Simulation summary

r2SCAN+D3(BJ)-ATM run on YRuRh2C (P4/mmm) (remark: doubtful: the average over energy may be far from the value at the Fermi level itself, and can even change the other way) finished: electronic density of states near the Fermi level (within about 0.4 eV) = 0.524 states/eV per atom
HSEsol run on MgCu2Se2 (R-3m), (11-20)-oriented surface, thickness t = 11.7 Å finished: EA = 4.02 eV
DFT-r2SCAN run on MoFe4 (I4/mmm) (remark: doubtful) finished: electronic density of states near the Fermi level (within about 0.2 eV) = 0.734 states/eV per atom, DOS spin polarization near EF = -0.68 %, maximum spin magnetic moment on a single atom = 2.697 μ_B
r2SCAN+rVV10 run on orthorhombic palladium disulfide, 2D sheet, layer number N = 1 finished: ionization potential = 5.73 eV
DFT-r2SCAN run on Pt3Pd13 (Amm2), neutral He interstitial (He(i)), 32 atoms per supercell finished: electronic density of states near the Fermi level (within about 0.4 eV) = 1.527 states/eV per atom
DFT-r2SCAN run on Ba4Ag3Ga (Pmm2), neutral Ba vacancy (next to 3 Ag and 4 Ga), 32-atom cell finished: mean outward displacement of first-shell atoms from the defect site = 0.035 Å, max. displacement of host atoms = 0.223 Å
DFT-r2SCAN run on InGa3AsBiSb2 (Fmm2) finished: crystal density = 5.989 g/cc, average nearest-neighbor distance ⟨dNN⟩ = 2.642 Å, lattice constant a = 8.713 Å, b = 8.731 Å, c-axis length = 24.82 Å, average distance from Sb to its 4 nearest neighbors = 2.708 Å
MGGAC run on Cs2Al2As2O9 (P-1), Sn on the As site (Sn(As)), 1 of 8 replaced finished: theoretical maximum gap around the Fermi energy = 3.354 eV, theoretical ε(lowest unoccupied) − ε(highest occupied) = 1.483 eV
TM run on Y5Hf3As8 (R-3m), Sb on the As site (Sb(As)) (next to 3 Hf and 3 Y), 1 of 16 replaced (remark: doubtful: it includes the strain energy of another functional's geometry) finished: substitution energy = 1.13 eV
r2SCAN+SOC run on Cs2CuAuCl6 (I4/mmm), (100)-oriented surface, thickness t = 7.1 Å finished: E_surf = 0.15 J/m2
DFT-r2SCAN run on Fe9PtPdNi (Pm), neutral Fe-site vacancy (V(Fe)) (next to 8 Fe, 2 Ni and 2 Pt), 24-atom simulation cell, with respect to the elemental phases (remark: doubtful: it includes the strain energy of another functional's geometry) finished: formation energy E_f = 1.16 eV
DFT-HSE06 run on Ti4C2SbP (P-6m2), Ge on the Sb site (Ge(Sb)), 1 of 4 replaced (remark: doubtful: it includes the strain energy of another functional's geometry) finished: substitution energy = -0.65 eV
DFT-HSE06 run on Ba3Cr2O8 (R-3m), La substituting for Ba (6-fold site), 1 in 6 finished: DOS spin polarization near EF = 99.99 %, total spin moment per cell = 5 μ_B, maximum spin magnetic moment on a single atom = 1.567 μ_B
DFT-PBEsol run on potassium germanium chloride (P21/m), Sb on the Ge site (Sb(Ge)), 1 of 6 replaced finished: total spin moment per cell = 1 μ_B, maximum spin magnetic moment on a single atom = 0.214 μ_B
rVV10 run on ordered W0.5Mo0.5S1.5Se0.5 (Pmc21), 2D sheet, layer number N = 1 (remark: doubtful) finished: EA = 4.37 eV
DFT-PBEsol run on Al4N3P (P3m1), (11-20) surface, 6.5 Å film finished: EA = 3.50 eV
DFT-PBEsol run on Ca2RhIr3Sn4 (P-4m2), neutral Sn vacancy (site 1 of 3), 30-atom cell, from the pure elements finished: formation energy E_f = 2.64 eV
r2SCAN+D4 run on ordered AgBr0.5Cl1.5 (Pm), 2D sheet, 3-layer stack finished: theoretical bandgap = 0.00 eV
TM run on gallium (Cmcm), (010)-oriented surface, thickness t = 12.0 Å finished: E_vac − EF = 4.39 eV [experiment: Ga (Cmce): work function = 4.2 eV]
DFT-PBEsol run on CoAlSi (F-43m), Cu substituting for Co, 1 in 8 finished: substitution energy = 0.54 eV
optB88-vdW run on YRu2Zn2C (P4/mmm) finished: electronic density of states near the Fermi level (within about 0.4 eV) = 0.475 states/eV per atom
r2SCAN+rVV10 run on Ti8FeCo7 (I4/mmm), small pair separation finished: electronic density of states near the Fermi level (within about 0.4 eV) = 0.574 states/eV per atom, DOS spin polarization near EF = 60.92 %, total spin moment per cell = 12.37 μ_B, maximum spin magnetic moment on a single atom = 1.424 μ_B
DFT-PBEsol run on Rb2CdSn (Cmcm), neutral Rb interstitial, 32-atom cell, from the pure elements finished: formation energy E_f = 1.03 eV
DFT-HSE06 run on delafossite CuAlO2 (R-3m), P substituting for O, 1 in 14 finished: theoretical maximum gap around the Fermi energy = 1.571 eV, theoretical ε(lowest unoccupied) − ε(highest occupied) = 0.662 eV, total spin moment per cell = 1 μ_B, maximum spin magnetic moment on a single atom = 0.297 μ_B
BEEF-vdW run on CuZn2P2O8 (P-1), (001)-oriented surface, thickness t = 6.1 Å finished: ionization potential = 7.59 eV
LAK run on Sc4P3Te (P63/mmc), neutral Te interstitial, 48-atom cell finished: electronic density of states near the Fermi level (within about 0.4 eV) = 0.290 states/eV per atom
PBEsol+SOC run on NdTeCl (P4/nmm) finished: electronic density of states near the Fermi level (within about 0.2 eV) = 1.474 states/eV per atom, maximum spin magnetic moment on a single atom = 2.958 μ_B, largest single-atom μ_orb (magnitude) = 1.934 μ_B
PBEsol+DMFT run on Co4PdNi (Amm2) finished: largest paramagnetic-state d-shell local moment at long times = 1.018 μ_B, instantaneous d-shell moment (maximum over sites) = 1.698 μ_B, effective mass enhancement = 2.412
DFT-r2SCAN run on Ca2Hf3ZrIr4 (C222) finished: average distance from Zr to its 4 nearest neighbors = 2.684 Å
DFT-PBEsol run on K2CdPbO4 (P2/m), neutral K vacancy (site 2 of 2), 32-atom cell finished: theoretical maximum gap around the Fermi energy = 0.795 eV, theoretical ε(lowest unoccupied) − ε(highest occupied) = 0.000 eV
r2SCAN+SOC run on VW4Si3 (I4/mcm), (101)-oriented surface, thickness t = 10.7 Å finished: E_vac − EF = 4.53 eV
HISS run on ordered HfS1.6Se0.4 (C2/m), 2D sheet, 2-layer stack finished: theoretical direct gap Eg,dir = 2.264 eV